Computed values

r2SCAN+rVV10 predicts that Cs4KBiTaO3 (Pca21) (no spin) has a volume of 39 Å³/atom. r2SCAN+rVV10 predicts that Hg6Na2RbY3 (P4/nmm, tetragonal) has a volume of 26 Å³/atom. r²SCAN predicts that AlFe2V (R3m, rhombohedral) has a volume of 11 Å³/atom. r²SCAN gives BaLaCuZnSi2 (P3m1) a volume of 24 Å³/atom. PBEsol predicts that S5Se2Y5 (C2/m, monoclinic) has a volume of 23 Å³/atom. r2SCAN+rVV10 gives HgCd4ZnTe2Se4 (C2) a volume of 29 Å³/atom. r2SCAN+D4 predicts that FrAc2SbTe2 (P63/mmc) has a volume of 44 Å³/atom. r²SCAN gives ordered PdIn0.75Ga0.25 (P31, trigonal) a volume of 17 Å³/atom. r2SCAN+rVV10 gives Rb3Al2Si2 (I4/mmm) a volume of 38 Å³/atom. HSE06 predicts that Al15IrO40Ti8 (P1, triclinic) has a volume of 10 Å³/atom. LDA predicts that rock-salt barium oxide has a volume of 20 Å³/atom. optB86b-vdW gives LaBi (I4/mmm) a volume of 42 Å³/atom. r²SCAN gives B2GeMn5 (I4/mcm, tetragonal) a volume of 11 Å³/atom. r2SCAN+U gives Mn7O8 (Fm-3m, cubic) a volume of 11 Å³/atom. r²SCAN predicts that α-nickel(II) sulfide has a volume of 14 Å³/atom. As measured, it has a volume of 13.71 Å³/atom (300 K, diffraction). r²SCAN gives ordered CuGa0.5Al0.5Se2 (I-4, tetragonal) a volume of 22 Å³/atom. r²SCAN gives Ca3MgSb3 (R3c) a volume of 29 Å³/atom. r2SCAN+rVV10 gives Ag8Cd3InCmSn3Te12S4 (Pm, monoclinic) a volume of 30 Å³/atom. r²SCAN predicts that Al2Ni (Fm-3m, cubic) has a volume of 15 Å³/atom. r²SCAN gives U2ZrO4Cl8 (P-1) a volume of 26 Å³/atom. r2SCANh gives O24PtSn8Sr7 (P4/mmm, tetragonal) a volume of 13 Å³/atom. HSEsol predicts that Ag16CdIIn15S15Se16 (P1, triclinic) has a volume of 26 Å³/atom. HSE06 predicts that Y2Te3O12 (Pbcn) has a volume of 21 Å³/atom. r2SCAN+rVV10 predicts that Bi2Ge2S5 (P-3m1, trigonal) has a volume of 23 Å³/atom. r2SCAN+rVV10 gives Ga2Ru3Sb5 (I-43m, cubic) a volume of 19 Å³/atom. r²SCAN gives NaLi3V4O12 (C2) a volume of 12 Å³/atom. r²SCAN predicts that CoCrSi2 (P21, monoclinic) has a volume of 11 Å³/atom. r2SCANh gives indium disilicate (In2Si2O7) (P21/c, monoclinic) a volume of 12 Å³/atom. In the lab, In2Si2O7 (C2/m) shows a volume of 11.89 Å³/atom (300 K, diffraction). r²SCAN predicts that IrP3O9 (Cc) has a volume of 12 Å³/atom. r²SCAN gives As2Mn6NbRu (P4mm, tetragonal) a volume of 15 Å³/atom. r²SCAN gives As3CoMo2 (P63/mmc, hexagonal) a volume of 15 Å³/atom. r²SCAN gives B2CCaMn2 (I4/mmm, tetragonal) a volume of 13 Å³/atom.